{"formula": "AuBiTe2", "sg": "P3m1", "xc": "PBE", "density [g/cm3]": 7.325, "mean distance to the closest neighbouring atom [Å]": 2.862, "unit-cell edge length a [Å]": 4.688, "cell length c [Å]": 7.873, "average distance from the Au site to its 4 nearest neighbors [Å]": 2.784}
{"formula": "MnO", "sg": "R-3m", "case": "+2% [11-20] uniaxial strain", "experimental value": "unstrained MnO (NaCl type, rhombohedrally distorted, R-3m): ordered moment 4.7 μB (for Mn)", "xc": "SCAN", "harmonic average of the effective mass of holes over crystal directions [m_0]": 0.824, "maximum local spin moment [Bohr magnetons]": 4.434}
{"formula": "H2LiN", "sg": "I-4", "case": "under 2 GPa", "experimental value": "H2LiN (I-4) at ambient pressure: volume 8.13 Å³/atom (diffraction)", "xc": "PBEsol", "volume per atom [Å3/atom]": 7.2}
{"formula": "Al3Ga2InN6", "sg": "P3m1", "xc": "PBEsol", "volume per atom [Å3/atom]": 11.6}
{"formula": "Ga3GdO6", "sg": "R3", "xc": "r2SCAN", "magnetic moment per atom [μB per atom]": 0.70}
{"formula": "ordered SnZnSe1.5Te0.5", "sg": "P4/mmm", "xc": "LDA", "C33 [GPa]": 130.2, "C44 [GPa]": 20.80, "Poisson's ratio (Voigt–Reuss–Hill average)": 0.293, "vL (polycrystal) [km/s]": 4.048, "speed of sound (shear waves, polycrystal) [km/s]": 2.189, "Debye temperature from elastic constants [K]": 255.9}
{"formula": "KLaSn2O6", "sg": "P4/mmm", "case": "-1% biaxial strain in the (110) plane", "xc": "PBEsol+SOC", "remark": "doubtful", "harmonic average of the effective mass of holes over crystal directions [m_0]": 1.913}
{"formula": "ordered Sn0.25Si0.75C", "sg": "Amm2", "case": "+1.6% [100] uniaxial strain", "xc": "PBEsol", "volume per atom [Å3/atom]": 11.8}